Simulation summary

| formula | space group | case | theory | remark | result | measured |
|---|---|---|---|---|---|---|
| 6H-ZnS | - | Ni substituting for Zn (Ni_Zn) (site 2 of 3), 1 in 18 | PBE0 | doubtful: the k-mesh, or the interpolation on it, may be too coarse | calculated largest spacing between adjacent energy levels near the Fermi level 1.189 eV; calculated gap between the highest occupied and lowest unoccupied levels 0.000 eV | undoped ZnS (6H, P63mc): band gap 3.84 eV |
| rubidium magnesium hydride Rb3MgH5 | #140 | Na substituting for Rb (Na_Rb) (8-fold site), 1 in 12 | r²SCAN+rVV10 | - | calculated largest spacing between adjacent energy levels near the Fermi level 3.313 eV; calculated gap between the highest occupied and lowest unoccupied levels 3.313 eV | - |
| Y2H2ClI3 | #156 | - | rVV10 | - | calculated largest spacing between adjacent energy levels near the Fermi level 2.945 eV; calculated gap between the highest occupied and lowest unoccupied levels 2.945 eV | - |
| paraelectric BaAl2O4 | - | P substituting for O (P_O) (5-fold site), 1 in 24 | DD-RSH-CAM | doubtful | calculated largest spacing between adjacent energy levels near the Fermi level 2.784 eV | BaAl2O4 (P63): optical gap 6.5 eV (roughly, at 10 K, by ultraviolet excitation spectroscopy, on a powder) |
| stillwellite-type LaBSiO5 | #144 | - | LAK | - | calculated largest spacing between adjacent energy levels near the Fermi level 5.381 eV; calculated gap between the highest occupied and lowest unoccupied levels 5.381 eV | - |
| zinc chromium aluminum selenide Zn2Cr3AlSe8 | #166 | - | HSE | - | calculated largest spacing between adjacent energy levels near the Fermi level 1.371 eV; calculated gap between the highest occupied and lowest unoccupied levels 1.371 eV; maximum spin magnetic moment on a single atom 3.142 μB | - |
| sodium neptunium oxide Na5NpO6 | #12 | neutral O vacancy (V_O) (site 2 of 2), 36-atom cell | PBE0-1/3 | doubtful | calculated largest spacing between adjacent energy levels near the Fermi level 3.755 eV | - |
| Cd6S2Se3Te | #8 | Bi substituting for Se (Bi_Se) (site 2 of 3), 1 in 9 | HSE | - | calculated largest spacing between adjacent energy levels near the Fermi level 0.718 eV; calculated gap between the highest occupied and lowest unoccupied levels 0.718 eV; net spin magnetic moment per cell 1 μB; maximum spin magnetic moment on a single atom 0.318 μB | - |
| barium copper bismuth telluride BaCuBiTe3 | #2 | - | DSH | - | calculated largest spacing between adjacent energy levels near the Fermi level 1.428 eV; calculated gap between the highest occupied and lowest unoccupied levels 1.428 eV | - |
| CdZn7SeTe7 | #6 | neutral Te vacancy (V_Te) (site 3 of 7), 32-atom cell | r²SCAN+rVV10 | - | calculated largest spacing between adjacent energy levels near the Fermi level 1.341 eV; calculated gap between the highest occupied and lowest unoccupied levels 1.341 eV | - |
| HfTiGe2O8 | Imm2 | - | LC-ωPBE | - | calculated largest spacing between adjacent energy levels near the Fermi level 9.076 eV; calculated gap between the highest occupied and lowest unoccupied levels 9.076 eV | - |
| H4FeO2Br2 | #12 | neutral O vacancy (V_O), 36-atom cell | HSE | - | calculated largest spacing between adjacent energy levels near the Fermi level 3.616 eV; calculated gap between the highest occupied and lowest unoccupied levels 3.616 eV; net spin magnetic moment per cell 16 μB; maximum spin magnetic moment on a single atom 3.574 μB | - |
| K2SrSnBr6 | R3 | Te substituting for Br (site 2 of 2), 8.33% Te | r²SCAN | - | calculated largest spacing between adjacent energy levels near the Fermi level 2.683 eV; calculated gap between the highest occupied and lowest unoccupied levels 0.537 eV | - |
| Ge2Si3 | I-4m2 | Sn substituting for Si (site 2 of 3), 1 in 18 | DD-r²SCANH | - | calculated largest spacing between adjacent energy levels near the Fermi level 0.943 eV; calculated gap between the highest occupied and lowest unoccupied levels 0.943 eV | - |
| cubic Hf3N4 | #220 | - | SOGGA11 | - | calculated largest spacing between adjacent energy levels near the Fermi level 1.411 eV; calculated gap between the highest occupied and lowest unoccupied levels 1.411 eV | band gap 1.8 eV (at an unstated temperature, by x-ray absorption and emission) |
| Pb4SnSe2Te3 | #42 | Bi substituting for Pb (Bi_Pb) (site 3 of 4), 1 in 12 | HSE | - | calculated largest spacing between adjacent energy levels near the Fermi level 0.201 eV; calculated gap between the highest occupied and lowest unoccupied levels 0.000 eV | - |
| Cu2ZnSiO4 | #12 | S substituting for O (S_O) (4-fold site), 1 in 16 | PBEsol0 | - | calculated largest spacing between adjacent energy levels near the Fermi level 3.240 eV; calculated gap between the highest occupied and lowest unoccupied levels 3.240 eV | - |
| Rb2Cd2OSe2 | #12 | - | CAM-B3LYP | - | calculated largest spacing between adjacent energy levels near the Fermi level 4.939 eV; calculated gap between the highest occupied and lowest unoccupied levels 4.939 eV | - |
| potassium mercury telluride K2HgTe2 | #72 | - | GGA-PBEsol | - | calculated largest spacing between adjacent energy levels near the Fermi level 1.135 eV; calculated gap between the highest occupied and lowest unoccupied levels 1.135 eV | - |
| triclinic CaGe2O5 | - | C substituting for Ge (C_Ge) (site 3 of 3), 1 in 8 | CAM-B3LYP | - | calculated largest spacing between adjacent energy levels near the Fermi level 7.858 eV; calculated gap between the highest occupied and lowest unoccupied levels 7.858 eV | - |
| gallium aluminum antimonide GaAlSb2 | #25 | neutral Al vacancy (V_Al) (site 1 of 3), 24-atom cell | DFT-LDA | - | calculated largest spacing between adjacent energy levels near the Fermi level 0.237 eV; calculated gap between the highest occupied and lowest unoccupied levels 0.000 eV | - |
| InGaB2P4 | Amm2 | Hf substituting for In, 1 in 4 | HSE | - | calculated largest spacing between adjacent energy levels near the Fermi level 0.710 eV; calculated gap between the highest occupied and lowest unoccupied levels 0.000 eV | - |
| Li2PtH6 | Fm-3m | Fe substituting for Pt, 1 in 8 | r²SCAN+rVV10 | doubtful: the run may have ended in a false, metastable or unconverged electronic or spin state | calculated largest spacing between adjacent energy levels near the Fermi level 1.481 eV; calculated gap between the highest occupied and lowest unoccupied levels 0.000 eV | - |
| Be2PN3 | Cmc21 | As substituting for P, 1 in 6 | HSE | - | calculated largest spacing between adjacent energy levels near the Fermi level 6.087 eV; calculated gap between the highest occupied and lowest unoccupied levels 6.087 eV | - |